First-principles data

Task: estimate the TPSS result for Be12Zr in I4/mmm (remark: doubtful: it includes the strain energy of another functional's geometry).
Answer: formation energy from the elements -0.17 eV per atom

Task: estimate the DFT (PBE) result for MgCd$_2$Zn$_3$O$_6$ in No. 21 (-0.5% (010) biaxial strain).
Answer: unit-cell parameter a 4.776 Å, length of lattice vector b 14.45 Å, unit cell dimension c 4.771 Å, mass per unit volume 5.458 g/cc, mean nearest-neighbor separation 2.039 Å and distance from zinc to the closest atom in its first coordination shell 2.013 Å

Q: What does SevenNet-l3i5 (machine-learned potential) give for TaIrCoNi in No. 47 (remark: without LO-TO splitting)?
A: The highest-frequency Γ mode without LO–TO splitting is 227 cm-1.

Task: estimate the DFT (PBEsol) result for Cd4SSe3 in Cm.
Answer: atomic volume 27.1 Å3/atom

Q: What does DFT (PBE) give for CoNi$_3$B$_2$ in No. 5 (-2.4% (100) biaxial strain)?
A: The unit-cell parameter a is 6.703 Å, the length of lattice vector b is 4.853 Å, the unit cell dimension c is 6.376 Å, the mass per unit volume is 8.322 g/cc, the mean nearest-neighbor separation is 2.073 Å and the distance from boron to the closest atom in its first coordination shell is 2.056 Å.

Q: What does SevenNet-0 (machine-learned potential) give for AgAu$_2$Bi in No. 216?
A: The C11 is 62.19 GPa, the C12 is 84.51 GPa and the C44 is 1.30 GPa.

Task: estimate the PBEsol+D3 result for marshite (cuprous iodide) (-0.75% (111) biaxial strain).
Answer: atomic volume 25.3 Å3/atom
As measured, unstrained CuI (F-43m) has a volume of 29.08 Å³/atom (diffraction).

Q: What does DFT (PBE) give for half-Heusler lanthanum platinum bismuthide?
A: The formation energy from the elements is -1.00 eV per atom.